Computed values

r2SCAN+D3(BJ) run on VPtSSe3 in Cm, sheet, 1 layer finished: magnetic moment = 0.17 μB/atom
DFT-r2SCAN run on Cd2Ga8P8SeS in Pm, No. 6 finished: harmonic mean of the directional hole effective masses = 0.247 m₀, mixing energy relative to CdGa4P4S and CdGa4P4Se in the R3m structure = 0.225 meV/atom
HSE12s run on Mo6CoRh in Pm-3, No. 200 finished: magnetic moment = 0.42 μB/atom
DFT-HSE06 run on Mg2SnZnO4 in Pm, No. 6, Li replacing Mg (Li_{Mg}) (site 2 of 2), 25% Li (remark: doubtful) finished: calculated widest band gap in the vicinity of the Fermi level = 0.638 eV
rev-vdW-DF2 run on GeSiC2 in R3m, neutral Ge vacancy, 28-atom cell (remark: doubtful: the moment doesn't fit the electron count, so bands are partly filled on this k-mesh) finished: total spin magnetic moment of the cell = 1.776 Bohr magnetons, largest on-site spin moment = 0.174 Bohr magnetons
DFT-PBEsol run on Sc2Zr3C4 in C2/m, No. 12, (110) face, 12.5 Å film finished: density of states N(E) averaged over approximately EF ± 0.2 eV = 0.461 states/eV per atom
EAM (force field) run on Ta4Pd in Fmmm, No. 69 (remark: doubtful: it relaxed to a cell whose proportions differ from the given one's by over 8%) finished: frequency of the lowest Γ-point optical mode (negative values denote imaginary frequencies) = 35.54 cm^-1
DFT-r2SCAN run on AuNi5Se8 in I-4m2, No. 119 finished: a-axis lattice constant = 7.159 Å, lattice constant c = 10.13 Å
DFT-PBEsol run on PbCdZn2Se4 in I-4, No. 82 finished: θD^el = 130.6 K
DFT-PBEsol run on Co2NiCu in R3m, No. 160, (11-20) face, 7.4 Å film finished: density of states N(E) averaged over approximately EF ± 0.2 eV = 0.986 states/eV per atom, electron spin polarization in an energy window around EF = -63.10 %, largest on-site spin moment = 1.900 Bohr magnetons
DFT-PBEsol run on BaCa2Mg, (110)-oriented film, about 12 Å thick (on the ordered crystal's own axes) finished: calculated energy gap = 0.00 eV
rVV10 run on UB2O6 in C2/c, No. 15 finished: calculated direct band gap = 2.371 eV
mTASK run on LiNi2IO6 in R3, No. 146, neutral I-on-Li antisite defect (I_{Li}), 40-atom cell finished: largest on-site spin moment = 1.734 Bohr magnetons
SCAN+rVV10 run on Na3LiTi4Ir4Sn4 in P-43m, No. 215 finished: E_onset (α = 10 μm⁻¹) = 1.698 eV, power reflection coefficient at 589 nm = 57.47 %, optical constant n at 589 nm = 6.017, extinction coefficient κ (λ = 589 nm) = 2.712, optical constant n at 193 nm = 1.884, extinction coefficient κ (λ = 193 nm) = 2.299
SevenNet-0 (machine-learned potential) run on ZrNiPt7 in Fmm2, No. 42 finished: bulk modulus B0 = 218 GPa
PET-OMAD-S (machine-learned potential) run on RuCu5 in C2/m, No. 12 finished: frequency of the lowest Γ-point optical mode (negative values denote imaginary frequencies) = 101.5 cm^-1
SOGGA run on NiPtSe4 in P1 finished: calculated energy gap = 0.00 eV
DFT-PBEsol run on ScSbS2 in C2/c, No. 15 finished: density of states N(E) averaged over approximately EF ± 0.4 eV = 0.182 states/eV per atom, highest Γ-point phonon frequency of the simulation cell = 360.2 cm^-1
optPBE-vdW run on CaMg5Pt6 in Cmmm, No. 65, Pb replacing Mg (Pb_{Mg}) (site 2 of 3), 1 in 15 finished: density of states N(E) averaged over approximately EF ± 0.4 eV = 0.254 states/eV per atom
DFT-HSE06 run on Ba2Al3GaSe8 in Pm, No. 6 (remark: doubtful: it includes the strain energy of another functional's geometry) finished: mixing energy relative to BaGa2Se4 and BaAl2Se4 in the Cccm structure = 0.590 meV/atom
DFT-r2SCAN run on Hf2ZrS4Se2, V substituting for Zr in a sheet, 1 in 4 finished: ΔE_sub = 2.91 eV
DFT-r2SCAN run on SiO2 in I41/amd, No. 141 finished: mean atomic volume = 8.5 Å³ per atom [lab value: SiO2 (P3121): volume = 12.62 Å³/atom (diffraction)]
DFT-HSE06 run on RhPt3Cu12 in P4/mmm, No. 123, Ni replacing Cu (Ni_{Cu}) (site 3 of 5), 8.33% Ni finished: density of states N(E) averaged over approximately EF ± 0.4 eV = 0.385 states/eV per atom
DFT-r2SCAN run on MoN in P63/mmc, No. 194, F replacing N (F_{N}), 1 in 16 finished: a-axis lattice constant = 2.870 Å, lattice constant c = 11.48 Å, average nearest-neighbor distance at the 6-coordinate dopant site = 2.376 Å, ΔV_atom/V_atom = 2.023 %
DFT-r2SCAN run on Nb4Ru5Ir in P-1, No. 2, neutral Nb-site vacancy (V_{Nb}) (9-fold site), 30-atom cell, from the pure elements finished: defect formation enthalpy ΔHf = 3.28 eV
DFT-HSE06 run on full-Heusler Ba2AuSb, (110) face, 14.3 Å film finished: calculated energy gap = 0.84 eV
DFT (LDA) run on SnGeSi14 in I-4m2, neutral Si vacancy (next to 4 Si), 32-atom cell finished: calculated E_gap (HOMO-LUMO) = 0.000 eV
rSCAN run on MgGe2I6 in C2/m, No. 12, nanosheet, 1 layer finished: ionisation energy = 6.02 eV
DFT-HSE06 run on Fe5Al6 in Immm, No. 71, (001) face, 5.9 Å film finished: density of states N(E) averaged over approximately EF ± 0.2 eV = 0.217 states/eV per atom, electron spin polarization in an energy window around EF = 35.23 %, largest on-site spin moment = 2.795 Bohr magnetons
r2SCAN+D3(BJ) run on CsBH4 in F-43m, (001) surface, 7.2 Å film finished: E_surf = 0.14 J/m^2
SevenNet-l3i5 (machine-learned potential) run on Co2InSn2Pb in Cmmm, No. 65 finished: mean atomic volume = 19.5 Å³ per atom
DFT-PBEsol run on LiRuO3 in P21/m, No. 11, (001) face, 7.1 Å film finished: E_surf = 0.87 J/m^2